DFT (PBEsol) predicts that osbornite (TiN) has a B_0 of 301 GPa. Measurements on it find a bulk modulus of 292 GPa.
WC predicts that ordered AlTa0.5Nb0.5O4 (Cm, #8) has a B_0 of 185 GPa.
PET-OMat-S (machine-learned potential) predicts that CoPdSi2 (P21, #4) has a B_0 of 182 GPa.
PET-OMat-S (machine-learned potential) predicts that Cr2MnFe (P4/mmm) has a B_0 of 159 GPa.
PET-OMat-S (machine-learned potential) gives Na2Pt (P63/mmc, #194) a B_0 of 29 GPa.
MACE-MPA-0 (machine-learned potential) predicts that CdGeN2 (P3m1, #156) has a B_0 of 118 GPa.
BLYP+D3(BJ) predicts that ordered GaSe0.75S0.25 (R3m, #160) has a B_0 of 42 GPa.
SevenNet-0 (machine-learned potential) gives Li7HfO6 (R3, #146) a B_0 of 77 GPa.
PET-OMat-S (machine-learned potential) predicts that ordered Co3Sn0.5Ge0.5C (P4/mmm, #123) has a B_0 of 208 GPa.
GFN1-xTB (tight binding) predicts that ordered Sn0.1Si0.4Ge0.5 (I-4, #82) has a B_0 of 76 GPa.
DFT (PBE) gives CdS (Fm-3m, #225) (on the lattice of MnS) a B_0 of 156 GPa. When unstrained CdS (greenockite, P63mc) is measured, the bulk modulus is 60.7 GPa (single crystal, 298 K, adiabatic, constant electric field).
PET-OMat-S+D3(BJ) (machine-learned potential) predicts that ordered Sn0.75Ge0.25S0.5Se1.5 (P-3m1, #164) has a B_0 of 29 GPa.
DFT (PBEsol) predicts that NbN (Fm-3m) has a B_0 of 335 GPa. Measurements on it find a bulk modulus of 319 GPa (on a polycrystal).
DFT (PBEsol) gives In2AlAs3 (P3m1, #156) a B_0 of 60 GPa.
DFT (PBEsol) gives Sr2NbSnO6 (P4/mmm, #123) a B_0 of 124 GPa.
PET-MAD-S 1.6 (machine-learned potential) predicts that SnZr2N4 (Imma) has a B_0 of 210 GPa.
MACE-MPA-0 (machine-learned potential) gives ordered FeGa0.6Al0.4 (C2/m, #12) a B_0 of 124 GPa.
MACE-MPA-0 (machine-learned potential) predicts that MgZn5O6 (R3, #146) has a B_0 of 129 GPa.
PET-OMat-S+D3(BJ) (machine-learned potential) gives rock-salt CsF (Fm-3m) a B_0 of 23 GPa. In the lab, it shows a bulk modulus of 25 GPa.
rev-vdW-DF2 predicts that AsN (Cmc21) has a B_0 of 40 GPa.
rVV10 gives SnSe (Pnma, #62) (on the lattice of SnS) a B_0 of 51 GPa. Measurements on unstrained SnSe (GeS-type orthorhombic (Phase I), Pnma) find a bulk modulus of 39.8 GPa (powder, 300 K, EOS fit to synchrotron XRD P-V data).
DFT (PBEsol) predicts that HfNbO4 (P-4m2, #115) has a B_0 of 212 GPa.
MACE-MPA-0 (machine-learned potential) predicts that ordered Zn0.5Hg0.5S0.5Te0.5 (R3m, #160) has a B_0 of 45 GPa.
DFT-LDA gives ordered Sn0.5Ge0.25Si0.25 (P-4m2, #115) a B_0 of 61 GPa.
SevenNet-0+D3(BJ) (machine-learned potential) predicts that ScGaAl2N4 (P-42m) has a B_0 of 183 GPa.
GFN1-xTB (tight binding) predicts that AlAs (Pa-3, #205) has a B_0 of 67 GPa. Experimentally, AlAs (F-43m) has a bulk modulus of 74 GPa (X-ray diffraction in a diamond anvil cell).
PET-MAD-S 1.6 (machine-learned potential) gives ZrTi2VC4 (Pmmm, #47) a B_0 of 238 GPa.
SevenNet-0 (machine-learned potential) predicts that TaWMo2N2 (P21/m, #11) has a B_0 of 264 GPa.
MACE-MPA-0 (machine-learned potential) predicts that Pb2Bi2O5 (P21/c, #14) has a B_0 of 23 GPa.
DFT (PBEsol) gives ZnIn2S4 (I-4, #82) a B_0 of 36 GPa.
PET-OMat-S (machine-learned potential) predicts that YSc2InN4 (I-4m2) has a B_0 of 167 GPa.
DFT (PBE) predicts that NiPdSi (F-43m) has a B_0 of 161 GPa.